| compound | symmetry | case | functional | remark | result | experiment |
|---|---|---|---|---|---|---|
| olivine-type CaGeMnO₄ | - | - | HSE06 hybrid DFT | - | magnetic moment 0.0 μB/atom | - |
| Cu2HgGeSeS3 | Cm | - | r2SCANh | - | cell volume per atom 21 A^3/atom | - |
| orthorhombic Ba₈O₄₈PbSr₈Ti₁₅ | Imm2 | - | r2SCANh | - | magnetic moment 0.0 μB/atom | - |
| In2TeS2 | I41md | - | HSEsol | - | calculated direct gap Eg^dir 2.51 eV; mass density 4.50 g/cc; decomposition energy (negative if stable) 22 meV/atom | - |
| Ag2HgGeSe2S2 | C2 | - | r2SCAN+rVV10 | - | enthalpy of formation -0.2 eV per atom | - |
| monoclinic Ag₈Al₂Ga | P2₁/m | (100) surface | r2SCAN meta-GGA | - | surface energy per unit area 0.9 J m-2 | - |
| Cd2ZnTe3 | Cc | neutral Te vacancy, Te-rich | r2SCAN+rVV10 | - | formation energy E_f 2.6 eV | - |
| ZrCoGe | Pnma | - | r2SCAN meta-GGA | - | spin polarization of the current (negative for minority spin) 0.00 %; lowest Drude plasma frequency in any crystal direction 2.06 eV; free-carrier plasma frequency along the direction where it is highest 2.54 eV; ρλ product 21.7 10⁻¹⁶ Ω m²; resistivity × electron MFP, best axis 18.9 10⁻¹⁶ Ω m²; (ρλ)_max (worst axis) 26.3 10⁻¹⁶ Ω m² | - |
| orthorhombic AlGeY | Cmcm | (110) surface | r2SCAN meta-GGA | - | surface energy per unit area 1.2 J m-2 | - |
| MoAs2 | C2/m | - | r2SCAN meta-GGA | - | incompressibility 150 GPa | - |
| orthorhombic AlO₄ScZn | Cmcm | - | r2SCAN meta-GGA | - | incompressibility 179 GPa | - |
| orthorhombic ordered Mg₀.₅Cd₀.₅Se | Pna2₁ | - | r2SCAN+rVV10 | - | mass density 4.50 g/cc; decomposition energy (negative if stable) 11 meV/atom; E_coh 3.23 eV per atom | - |
| Th6Mn23-type Co₂₃Hf₆ | - | - | r2SCAN+rVV10 | - | enthalpy of formation -0.2 eV per atom | - |
| tetragonal S₂Si | - | niobium incorporated on the silicon sublattice (NbSi) | the study of a defect in DD-RSH-CAM (with r2SCAN's lattice and size correction) | - | EC − ED (DD-RSH-CAM) 3.21 eV; defect acceptor level above the VBM (DD-RSH-CAM) 3.24 eV; DD-RSH-CAM depth of the defect's deepest level from the nearer band edge 1.78 eV | - |
| tetragonal Li₃NaO₄Si | I4/m | (110) surface, alternative termination | r2SCAN meta-GGA | may be polar | surface energy per unit area 1.3 J m-2 | - |
| orthorhombic Bi₆Ca₄O₁₃ | Amm2 | nickel interstitial (Niᵢ) | r2SCAN, against HSE06's band edges | - | donor energy level below the bottom of the conduction band 0.90 eV; acceptor level above the VBM 2.61 eV; distance of the deepest charge transition level from the closer band edge 1.21 eV | - |
| TiAs2O7 | C2/c | - | r2SCAN+rVV10 | - | cell volume per atom 12 A^3/atom | volume 12.46 Å³/atom (298 K, diffraction) |
| cubic Cs₂I₆InTl | Fm-3m | - | r2SCAN+rVV10 | - | magnetic moment 0.0 μB/atom | - |
| monoclinic Ag₂BiCsS₃ | P2₁/c | - | HSE06 with spin-orbit coupling | - | offset of the lowest direct bandgap above the fundamental bandgap (HSE06 hybrid functional with spin–orbit interaction) 0.09 eV; decrease in the HSE06 bandgap on including SOC 0.50 eV | - |
| rhombohedral HfN₂Sc₂ | R-3m | (01-18) surface | r2SCAN meta-GGA | - | work function φ 2.6 eV | - |
| monoclinic Cd₂InLiS₄ | Cm | (001) surface | r2SCAN meta-GGA | - | surface energy per unit area 0.4 J m-2 | - |
| monoclinic ordered GeTe₀.₅Se₀.₅ | Pm | cobalt interstitial (Coᵢ) | r2SCAN+rVV10, against HSE06's band edges | - | acceptor level above the VBM 0.08 eV; distance of the deepest charge transition level from the closer band edge 0.08 eV | - |
| orthorhombic CdCu₂Se₂SiTe₂ | Fmm2 | - | HSE06 hybrid DFT | - | calculated direct gap Eg^dir 1.18 eV; calculated fundamental gap including spin–orbit effects 1.06 eV | - |
| rhombohedral Bi₁₀Te₃ | R-3m | - | r2SCAN+rVV10 | - | calculated band-gap energy 0.0 eV | - |
| Ba2RuO3 | Immm | - | r2SCAN meta-GGA | - | cell volume per atom 18 A^3/atom | - |
| cubic ordered Mg₀.₂₅Zn₀.₇₅Se | P-43m | - | r2SCAN meta-GGA | - | energy separation to the next conduction band at the CBM 1.35 eV; smallest energy separation to the next band among states near the valence band maximum 0.00 eV; effective hole mass mh* along the direction of smallest mass 0.80 m₀; largest principal effective mass of holes 0.80 m₀; splitting between the spin-up and spin-down valence band maxima 0.00 eV; splitting between the top two valence bands at the VBM 0.00 eV | - |
| tetragonal AlBCu₂Se₄ | I-4 | - | HSE06 hybrid DFT | - | calculated band-gap energy 2.6 eV | - |
| Ba₂Ca₃Cu₄O₁₂Tl₂ (Tl-2234) | - | - | r2SCAN meta-GGA | - | maximum local magnetic moment 0.45 Bohr magnetons; magnetization 0.00 T; magnitude of the spin polarization at the Fermi level 0.00 %; magnetic energy difference ΔE = E_other − EFM (lowest-energy other order) -33 meV per magnetic atom | - |
| orthorhombic Al₃Gd₂ | Fdd2 | (331) surface | r2SCAN meta-GGA | - | non-dissociative H₂O adsorption energy with the r2SCAN functional -0.94 eV | - |
| hexagonal Co₁₂P₇Sc₂ | P-6 | - | r2SCAN+rVV10 | - | magnetic moment 0.3 μB/atom | - |
| monoclinic O₁₁Pb₁₂SiZr₃₆ | P2/m | spin-restricted | r2SCAN meta-GGA | - | cell volume per atom 19 A^3/atom | - |
| In4SeS5 | P3m1 | - | r2SCAN+rVV10 | - | mass density 4.72 g/cc; decomposition energy (negative if stable) 22 meV/atom; E_coh 3.60 eV per atom | - |